DFT results

formula, symmetry, system, measured, method, remark, result
ordered W0.5Mo0.5O3, "P4cc, no. 103", (001) in-plane biaxial strain of -1.5%, -, DFT (PBEsol), doubtful, orientationally averaged effective hole mass (harmonic average) 1.314 m_0
Sc2YN3, "Immm, no. 71", -, -, DFT (r2SCAN), -, orientationally averaged effective hole mass (harmonic average) 0.366 m_0
fcc palladium, -, -, volume 14.75 Å³/atom (diffraction), DFT (r2SCAN), -, cell volume per atom 15.0 Å³ per atom
wurtzite GaP, P63mc, +3% biaxial strain in the (0001) plane, "GaP (P63mc): band gap 2.19 eV (nanostructure, film, 10 K, photoluminescence excitation)", HSE06@PBE, -, calculated energy gap 1.44 eV
Hf3Zr5N8, P-6m2, P-6m2 order with 12% unlike pairs, -, optB88-vdW, -, calculated energy gap 0.00 eV
sodium nitrate, "R32, no. 155", "+2.25% shear, axes [1-100] and [0001]", "unstrained NaNO3 (nitratine, R-3c): refractive index 1.5 (at 589 nm, mean refractive index)", DFT (PBE), -, lowest zone-center optical phonon frequency (negative if imaginary) 45.41 1/cm; average electronic part of the relative permittivity 2.200; zero-frequency electronic refractive index (directional average) 1.483
La5Sn3, "P6_3/mcm, no. 193", -, -, LAK, -, DOS near EF (about ±0.4 eV) 0.936 states/eV per atom
BaFe2ZrO6, "P4/mmm, no. 123", -, -, SevenNet-l3i5 (machine-learned potential), -, lowest zone-center optical phonon frequency (negative if imaginary) -259.4 1/cm
Cd2InSbO2, "I4/mmm, no. 139", at a pressure of 2.5 GPa, -, DFT (PBEsol), -, cell volume per atom 17.9 Å³ per atom
MnFePt6, "P4/mmm, no. 123", -, -, DFT (PBEsol), -, magnetic moment per atom 1.07 μB per atom
orthorhombic tridymite (silica), "C222_1, no. 20", "(001) plane strained biaxially by +1.5%, remaining dimensions unchanged", "unstrained SiO2 (hexagonal, P3121): band gap 8.9 eV (direct)", DFT (PBE), -, calculated energy gap 6.34 eV
CsGaMnO4, "Imm2, no. 44", -, -, PBE+U, -, unit-cell edge length a 5.692 angstrom; b-axis lattice constant 9.284 angstrom; c 10.22 angstrom
CaGa2, "Fd-3m, no. 227", -, -, PET-OMat-S (machine-learned potential), -, B0 42 GPa
HfMo2N3, "C2/m, no. 12", "(010) plane strained biaxially by +2.4%, remaining dimensions unchanged", -, DFT (PBEsol), -, DOS near EF (about ±0.4 eV) 0.375 states/eV per atom; strain energy per atom 29.79 meV per atom; ⟨σ∥⟩ (tension positive) 18.02 GPa
Fe2PBr, "R-3m, no. 166", at a pressure of 9 GPa, -, DFT (PBEsol), -, magnetic moment per atom 0.48 μB per atom
Zr4CAs4, I4/mmm, -, -, PET-OMAD-S (machine-learned potential), without LO-TO splitting, highest optical phonon frequency at Γ 330 1/cm
YSc2Ga3N6, "C2/m, no. 12", -, -, DFT (PBEsol), -, calculated density 5.804 g/cc; mean nearest-neighbour (NN) spacing 2.084 angstrom; unit-cell edge length a 10.06 angstrom; b-axis lattice constant 4.489 angstrom; c 6.334 angstrom; lattice parameter β (conventional cell) 109.1 °
ordered In0.5Ga0.5AlO3, "R3, no. 146", (0001) in-plane biaxial strain of +1.6%, -, DFT (PBE), -, unit-cell edge length a 5.150 angstrom; c 13.36 angstrom; calculated density 5.429 g/cc; mean nearest-neighbour (NN) spacing 1.944 angstrom; distance from oxygen to the closest atom in its first coordination shell 1.905 angstrom; longest center-to-vertex distance in the O coordination polyhedron 2.113 angstrom
InGa2Al3N6, "Cm, no. 8", -, -, DFT (r2SCAN), -, calculated energy gap 2.47 eV
Bi3SbTe6, -, sheet, -, DFT (r2SCAN), -, ionisation energy 5.43 eV
alpha-magnesium orthosilicate, -, at a pressure of 3 GPa, "Mg2SiO4 (forsterite, Pnma) at ambient pressure: band gap 8.4 eV (single crystal)", DFT (r2SCAN), -, calculated energy gap 5.72 eV
K, Fm-3m, -, K (Im-3m): bulk modulus 3.12 GPa (298 K), PBE+D3(BJ), -, B0 4 GPa
lithium hexafluoromanganate(IV), "P4_2/mnm, no. 136", -, Li2MnF6 (P-3m1): volume 10.44 Å³/atom (diffraction), PET-OMat-S (machine-learned potential), -, cell volume per atom 10.7 Å³ per atom
Pb2TiSnO6, I4/m, -, -, LDA+U, -, conduction-band effective mass 0.33 m_0
ordered GaSe0.75S0.25, -, sheet, -, DFT (r2SCAN), -, mean nearest-neighbour (NN) spacing 2.413 angstrom; z_max − z_min of the atomic positions 4.797 angstrom; unit-cell edge length a 3.722 angstrom; b-axis lattice constant 6.446 angstrom; mean distance between the gallium site and the 4 closest atoms 2.433 angstrom
PbSnPAs, "R3m, no. 160", -, -, DFT (r2SCAN), doubtful: it includes the strain energy of another functional's geometry, formation energy 0.03 eV/atom
CdHgZnS3, "P3m1, no. 156", (0001) in-plane biaxial strain of -3.6%, -, DFT (LDA), -, cell volume per atom 21.6 Å³ per atom
hexagonal Li3P, P63/mmc, +1% biaxial strain in the (0001) plane, -, HSE03, -, calculated energy gap 1.21 eV
InGaAlP3, "Cc, no. 9", -, -, PET-OMAD-S+D3(BJ) (machine-learned potential), -, B0 80 GPa
YGaAl2N4, "P-42m, no. 111", -, -, GW (G₀W₀@PBE), -, calculated energy gap 2.94 eV
ordered In0.5Al0.5N, "P3m1, no. 156", (0001) in-plane biaxial strain of -2%, -, PET-OMAD-S (machine-learned potential), -, cell volume per atom 12.6 Å³ per atom
Ru2Cu, "I4/mcm, no. 140", -, -, DFT (PBE), -, formation energy 0.44 eV/atom